Simulation summary

The (1 1 0) facet of zinc blende ZnS (t_film = 9.5 Å) was studied in PBE0@PBE, where its VBM depth below vacuum equals 7.23 eV. As measured, the (110) surface of ZnS (F-43m) has an ionisation energy of 7.5 eV ((110) face, photoemission).
The (1 1 0) facet of tetragonal Pb4TeSSe2 (space group P4mm) (t_film = 9.2 Å) was studied in r2SCAN, where its VBM depth below vacuum equals 4.40 eV.
The (1 1 0) facet of tetragonal LiCuO (space group I4/mmm) (t_film = 12.0 Å) was studied in PBEsol, where its VBM depth below vacuum equals 3.98 eV.
Within HSE06@PBE, a (001) film of CaCl2 (about 10 Å thick) is found to have a VBM depth below vacuum of 7.80 eV.
Within LDA, a sheet of W2SSe3 (space group P21/m) (2 layers) is found to have a VBM depth below vacuum of 5.50 eV.
The (11-20) facet of trigonal Ga2InSb3 (space group P3m1) (t_film = 4.4 Å) was studied in PBEsol, where its VBM depth below vacuum equals 4.86 eV.
The (0 1 0) facet of monoclinic Ga3AlAs4 (space group Cm) (t_film = 8.1 Å) was studied in PBE+D3(BJ), where its VBM depth below vacuum equals 5.29 eV.
The (1 1 0) facet of rutile titanium(IV) oxide (space group P42/mnm) (t_film = 6.5 Å) was studied in PBEsol, where its VBM depth below vacuum equals 7.53 eV. In the lab, it shows an ionisation energy of 8.2 eV ((110) face).